When La2SeS2 [P-3m1] is calculated with r²SCAN, the magnetization M is 0.00 Bohr magnetons per atom.

When Ag2HgSSnTe3 [Cm] is calculated with r2SCAN+rVV10, the heat of formation is -0.17 eV per atom.

We ran r²SCAN on GaGd3O [Pm-3m] and found that its K_0 is 86 GPa.

We ran the Bethe-Salpeter equation (on r2SCAN's bands) on zinc-blende magnesium selenide and found that its BSE-calculated electron–hole binding energy of the lowest-lying spin-singlet exciton is 0.174 eV, its first bright exciton energy above S_1 is 0.000 meV, its energy difference ΔE between the first non-dark singlet state and the lowest singlet state is 0.000 meV, its total oscillator strength of the lowest bright exciton is 1.96 per nm³, its polarization-maximized oscillator strength of the lowest bright excitonic transition is 2.0 per nm³ and its ΔE_ST is 15.1 meV.

We ran r2SCAN+U on AsBiMnO5 [P-1] and found that its mean atomic volume is 13.9 Å³/atom.

We ran HSEsol on BaCdGa4O8 [Imm2] and found that its calculated bandgap energy is 4.08 eV.

We ran HSE06 on GeInSe3 [R-3] and found that its mean atomic volume is 28.4 Å³/atom.

We ran r2SCAN+rVV10 on N3ReSr [P21/c] and found that its mean atomic volume is 15.8 Å³/atom.

When AlPd6Y12 (100) [Im-3] is calculated with r²SCAN, the electron work function is 3.27 eV.

We ran r²SCAN on AlCa2NbO6 [P21/c] and found that its calculated min. direct gap is 4.07 eV.

When La4Ni3Ir [Pmm2] is calculated with r²SCAN, the bulk resistivity at room temperature is 43.2 uOhm cm.

When Cd3Tm5 [P4/mmm] is calculated with r²SCAN (remark: 4f moments left out; the magnetic order is undecided), the maximum local moment m_max is 0.28 μB, the saturation magnetization is 0.00 T, the modulus of the electron spin polarization P(E_F) is 0.00 % and the energy change from FM to the most stable non-FM ordering is -1 meV per magnetic atom.

We ran r²SCAN on barium zinc oxysulfide (BaZnOS) [Cmcm] (gap: HSE06, wavelength: 589, thickness: 500) and found that its calculated Kane energy at the minimum direct band gap is 1.24 eV.

We ran r2SCAN with spin-orbit coupling on kesterite Cu2SiTe4Zn and found that its valley splitting Δ_v of the valence band edge at the r²SCAN level is 0.000 meV.

When Ga4SiSb2Te [I-42m] is calculated with strained cells' stresses (r2SCAN+rVV10), the longitudinal modulus M passed to AMSET is 104 GPa.

When CTeY2 [R-3m] is calculated with r²SCAN, the elastic shear modulus is 60 GPa and the Young's modulus E is 148 GPa.

When spinel MnO4Ti2 is calculated with r²SCAN, the heat of formation is -2.83 eV per atom.

We ran r2SCAN, without spin-orbit coupling, over all directions on SrWN3 [P1] and found that its electron effective mass is 1.38 mₑ.

When Mg2In2Se5 [P-3m1] is calculated with Boltzmann equation in r2SCAN+rVV10, the r2SCAN BTE coherent share of κ_lat at 300 K is 3.58 % and the mean relative phonon linewidth at 300 K (dispersion-corrected r2SCAN) is 3.5 %.

We ran r²SCAN on the (111) surface of L12 FeNi3 [Pm-3m] and found that its electron work function is 5.05 eV.

When MgGa2SiN4 [Pmn21] (temperature: 300, grain: 20) is calculated with r²SCAN, the lattice thermal conductivity along the most conductive direction at 300 K (BTE, r2SCAN) is 78.96 W m-1 K-1, the average lattice thermal conductivity κ_L at 300 K without isotope scattering (Boltzmann transport equation, r2SCAN) is 77.83 W m-1 K-1, the r2SCAN BTE 4ph share of heat-carrying phonon scattering at T = 300 K is 1.9 %, the mean free path above which phonons carry half of the heat at 300 K (Boltzmann transport, r²SCAN) is 431.9 nm, the r2SCAN phonon thermal conductivity in the a direction at 300 K from Boltzmann transport theory is 78.96 W m-1 K-1 and the lattice thermal conductivity along the b axis at 300 K (BTE, r2SCAN) is 69.15 W m-1 K-1.

We ran r2SCAN+rVV10 on FSbSe2Sr [P4/nmm] and found that its magnetization M is 0.00 Bohr magnetons per atom.

We ran r2SCAN+U on the (001) surface plane of manganese(II) tellurite (MnTeO3) [Pnma] and found that its ionization energy is 5.50 eV.

When HgMg2Te3 [Imm2] is calculated with r²SCAN, the magnetization M is 0.00 Bohr magnetons per atom.

When Ba2ZnSb2 [Ibam] is calculated with r2SCAN with the gap of HSE06, with independent particles, the largest principal value of the long-wavelength refractive index n_∞ is 3.32 and the Wemple–DiDomenico oscillator energy is 2.8 eV.

When AlSiTc [I4mm] is calculated with r²SCAN, the K_0 is 206 GPa.

We ran a model fitted to full electron-phonon transport (PBEsol, on bands fitted to HSE06's) on ordered Mg0.25Zn0.75Se [I-42m] and found that its optimal orientation-averaged n-type S²σ from a model fitted to full e-ph matrix elements is 4.8 μW/(cm K²).

When AlCNSi [P3m1] is calculated with optB86b-vdW, the density is 3.20 g cm⁻³ and the E_compound − E_competing phases is 39 meV/atom.

When Hf8NNi4 [Imma] is calculated with r²SCAN, the K_0 is 149 GPa.

We ran r²SCAN on Ca4Cd3Pb [I4/mmm] and found that its magnetization M is 0.00 Bohr magnetons per atom.

Measurements on Cu2CoO3 (Pmmn) find a band gap of 1.34 eV (nanostructure, diffuse reflectance). We ran r²SCAN on Cu2CoO3 [Pmmn] and found that its calculated min. direct gap is 0.85 eV.

We ran r2SCAN+rVV10 on SrLu2Se4 [Pnma] and found that its heat of formation is -2.21 eV per atom.